DFT results

Q: What does DFT (PBE) give for Y2MnSe4 (Fd-3m)?
A: The net magnetic moment μ is 0.71 μB/atom.

Q: What does DFT (PBEsol) give for Fe2GaN (P21)?
A: The net magnetic moment μ is 0.47 μB/atom.

Q: What does DFT (r2SCAN) give for LiCrS2 (C2/m)?
A: The net magnetic moment μ is 0.00 μB/atom.

Q: What does DFT (PBEsol) give for Fe4Co3Ni (Cmmm) (biaxially strained by -0.5% in the (001) plane)?
A: The net magnetic moment μ is 2.07 μB/atom.

Q: What does PBE+U give for TlMn3Fe4O12 (C2/m)?
A: The net magnetic moment μ is 0.20 μB/atom.

Q: What does DFT (r2SCAN) give for Cu4VO4 (P-1)?
A: The net magnetic moment μ is 0.11 μB/atom.

Q: What does DFT (PBEsol) give for PtFe (Pm-3m) (on the lattice of NiFe)?
A: The net magnetic moment μ is 1.22 μB/atom.
Measurements on unstrained PtFe (P4/mmm) find a net moment of 1.7 μB/atom.

Task: estimate the HSE03 result for ordered CrCl1.5I1.5 (Amm2) (at the lattice parameters of Ti2Cl3I3).
Answer: net magnetic moment μ 0.75 μB/atom